Within PBEsol, TlTaF6 (space group R-3m) is found to have a theoretical lowest direct band-gap energy E_dir of 5.700 eV.
monoclinic C2H6Zn (space group #14) (at a pressure of 3 GPa) was studied in PBEsol+D3(BJ), where its theoretical lowest direct band-gap energy E_dir equals 4.235 eV.
Within HSE06, tetragonal ordered Sr0.5Ca0.5Cu2O2 (space group #119) (under +4.5% shear between [100] and [001]) (remark: doubtful: the cells may differ in a second way, such as a distortion that only some of them made, so their differences needn't come from the stated change) is found to have a theoretical lowest direct band-gap energy E_dir of 2.994 eV, a directionally averaged hole effective mass (harmonic mean) of 3.493 m_0, an energy relative to the unstrained structure of 1.812 meV/atom and a shearing stress of 1.354 GPa.
Within HSE06, InAl6P6Sb (space group R3m) (on the lattice of GaAl6P6Sb) is found to have a theoretical lowest direct band-gap energy E_dir of 1.325 eV.
Within LAK, La3CuSnSe7 (space group P63) is found to have a theoretical lowest direct band-gap energy E_dir of 1.884 eV.
Within HSE06, orthorhombic ordered Mg0.75Cd0.25O (space group #47) is found to have a theoretical lowest direct band-gap energy E_dir of 4.374 eV.
orthorhombic ordered SnS0.5Te0.5 (space group #38) was studied in HSE06, where its theoretical lowest direct band-gap energy E_dir equals 0.747 eV and its median photon energy hν for optical transitions equals 1.981 eV.
Within RS-DDH, tetragonal Zn2ScPN4 (space group #82) is found to have a theoretical lowest direct band-gap energy E_dir of 4.552 eV.
Within HSE06+D3, monoclinic ordered LaInSe0.5S2.5 (space group #8) (using the Y2In2SeS5 cell parameters) is found to have a theoretical lowest direct band-gap energy E_dir of 1.705 eV.
SrCaAg2AsP (space group P-3m1) was studied in HSE06, where its theoretical lowest direct band-gap energy E_dir equals 0.589 eV.
monoclinic Rb2AgTlF6 (space group #12) (+2% strain applied along the [100] axis) was studied in PBEsol, where its theoretical lowest direct band-gap energy E_dir equals 0.404 eV.
cubic LiTaOsSn (space group #216) was studied in r2SCANh, where its theoretical lowest direct band-gap energy E_dir equals 2.249 eV.
Within HSE06, double perovskite Ca2CoTeO6 (↑↓↑↓ spin stacking of (001) planes) is found to have a theoretical lowest direct band-gap energy E_dir of 3.594 eV and a highest spin moment of any atom of 2.720 μB. Measurements on Ca2CoTeO6 (P21/c) find an ordered moment of 2.37 μB (for Co, 2.2 K, neutron powder diffraction).
monoclinic H2TeNF5 (space group #4) (at a pressure of 1.5 GPa) was studied in GW (G₀W₀@HSE06), where its theoretical lowest direct band-gap energy E_dir equals 7.018 eV.
Within HSE06, triclinic C6H14F2N2O10Sn2 (space group #2) (at a pressure of 2 GPa) is found to have a theoretical lowest direct band-gap energy E_dir of 3.764 eV and a directionally averaged hole effective mass (harmonic mean) of 2.075 m_0.
Within HSE06, monoclinic Cd2Hg4S3Se3 (space group #8) (ε_biax = -2.4% in the (100) plane, all other strains zero) is found to have a theoretical lowest direct band-gap energy E_dir of 0.643 eV.